Mg<sub>2</sub>ZnO<sub>3</sub> (space group P3m1, #156), at 12 GPa; PBEsol (remark: without LO-TO splitting); ω<sub>max</sub>(Γ): 631 cm-1
RbCdClBr<sub>2</sub> (space group P2<sub>1</sub>/m, #11); PET-OMAD-S (machine-learned potential); incompressibility: 15 GPa
TiPdNiSi (space group F-43m); PBEsol+DMFT; calculated band gap: 0.00 eV
RuNi<sub>2</sub>Cu (space group P-6m2, #187); PBEsol; θ<sub>D</sub>^el: 451.1 K
Mg2ZrS3O (space group Cm); LDA; formation energy per atom: -1.82 eV per atom
tin monosulfide (SnS) (space group I4<sub>1</sub>md, #109); MS1; calculated band gap: 0.00 eV; vs observed: SnS (Pnma): band gap = 1.08 eV (300 K, optical absorption)
IrN2 (space group P21/c), -1.5% uniaxial strain along [100]; B3LYP+SOC; energy difference ΔE with respect to the unstrained lattice: 4.943 meV per atom; uniaxial normal stress (compression negative): -11.35 GPa
RuLiO<sub>3</sub> (space group Pmmm, #47), on the lattice of RuAgO3; BEEF-vdW; density of states within about 0.2 eV of the Fermi energy: 0.785 states/eV per atom
PbCdS2 (space group P3m1), on the lattice of PbCdSe2; rVV10; calculated band gap: 1.07 eV
YSc<sub>2</sub>In<sub>3</sub>S<sub>6</sub> (space group C2/m, #12); r2SCAN (remark: doubtful); conduction-band effective mass: 0.93 m_0
SrCuBiS<sub>3</sub> (space group Cmcm, #63); HSE06; formation energy per atom: -1.01 eV per atom
tetragonal yttrium niobate (space group I4<sub>1</sub>/a, #88), +2.4% biaxial strain in the (001) plane, other dimensions held; BLYP; calculated band gap: 3.81 eV; vs observed: unstrained YNbO4 (C2/c): band gap = 4.1 eV (powder, absorption edge and luminescence excitation)
iron arsenic sulfide (FeAsS) (space group P2<sub>1</sub>/c, #14), at 1.5 GPa; HSE06; calculated direct band gap: 1.649 eV; vs observed: FeAsS (P21/c) at ambient pressure: band gap = 0.78 eV
Ca3STe2 (space group I4/mmm); PBEsol; atomic volume: 28.3 Å3/atom
Y<sub>2</sub>CoPtB (space group P4/mmm, #123), +3% biaxial strain in the (110) plane; r2SCAN (remark: without LO-TO splitting); ω<sub>max</sub>(Γ): 640 cm-1
CoNiZnGa (space group I-4m2, #119); PBEsol; calculated band gap: 0.00 eV